crystal  space group  case  method  remark  V/N [Å³ per atom]  expt.
Cd2STe  R3m  -  PET-MAD-S 1.6+D3(BJ) (machine-learned potential)  -  29.4  -
Tl$_{3}$Gd  Pm$\bar{3}$m, #221  -  PET-OMat-S (machine-learned potential)  -  27.9  volume = 25.79 Å³/atom (diffraction)
CuTi  P6$_{3}$/mmc, #194  -  EAM (force field)  doubtful: it relaxed to a cell whose proportions differ from the given one's by over 8%  15.0  CuTi (P4/mmm): volume = 14.08 Å³/atom (diffraction)
Zn2Sc2O5  P63/mmc  -2.25% biaxial strain in the (11-20) plane  MACE-MPA-0 (machine-learned potential)  -  12.3  -
Si$_{3}$ZrO$_{8}$  Cmmm, #65  -  r2SCAN  -  10.0  -
Co$_{2}$Ru  I4/mcm, #140  -  r2SCAN  doubtful  13.0  -
Ge$_{2}$C$_{3}$  R3m, #160  -  PBEsol  -  11.0  -
Ge$_{2}$ZrTiO$_{6}$  P4/mmm, #123  -  PBEsol  -  12.6  -
TaW$_{3}$GeSi$_{7}$  Cm, #8  -  PET-OMat-S (machine-learned potential)  -  14.1  -
W2SSe3  P3m1  -  PBE+D3(BJ)  -  19.2  -
Fe$_{2}$GeSi  P2$_{1}$, #4  -  MACE-MPA-0 (machine-learned potential)  -  11.7  -
TaWCo6  P-6m2  -  PBEsol  -  11.3  -